Calculated properties

Measurements on Cs3Cu8Se6 (C2/m) find a volume of 22.98 Å³/atom (diffraction). DFT (r2SCAN) gives Cs₃Cu₈Se₆ (space group C2/m, monoclinic) a volume of 22.5 Å³/atom.
r2SCAN+rVV10 gives Hf₂N₄Ti (space group Fd3̄m, cubic) a volume of 12.4 Å³/atom.
DFT (r2SCAN) predicts that CsRbS (space group P4/nmm) has a net moment of 0.00 μB/atom.
DFT (r2SCAN) gives EuLi₅S₄ (space group R3̄m, rhombohedral) a calculated band gap of 0.00 eV.
G0W0@r2SCAN, before the exciton predicts that MoO₃ (space group Pm, monoclinic) has a calculated band gap by G0W0, before the exciton of 1.70 eV.
r2SCAN+rVV10 predicts that BeMn₂Ni (space group Pmma, orthorhombic) (no spin) has an energy of formation of 0.10 eV/atom.
hybrid DFT (HSE06) gives Cs₃F₅Sn (space group Pm, monoclinic) a calculated band gap of 4.42 eV.
the RPA on formation and cohesion (on PBEsol's orbitals) predicts that Li₉SiSn₂ (space group P3̄m1, trigonal) has a cohesive energy by the RPA of 2.34 eV per atom.
r2SCAN+rVV10 predicts that Cs2AgF6 (space group I4/mmm) has an energy to give off F2 of 2.07 eV per molecule and a mass that the first step gives off as F2 of 7.8 %.
r2SCAN+rVV10 predicts that Li5BiI2 (space group R3m) has a density of 3.76 g/cm³ and a cohesive energy of 2.64 eV/atom.
Experimentally, Sr2MnMoO6 (P21/c) has an ordered moment of 4.17 μB (for Mn, 1.8 K, neutron powder diffraction). DFT (r2SCAN) gives Sr2MnMoO6 (space group P21/c) a largest atomic moment of 4.01 μB, a magnetisation of 0.00 T and a lead of parallel spins over the best other order of -36 meV per magnetic atom.
DFT (r2SCAN) predicts that B₂C₂Ni₃O₁₂Si (space group R3̄, rhombohedral) has a volume of 8.5 Å³/atom.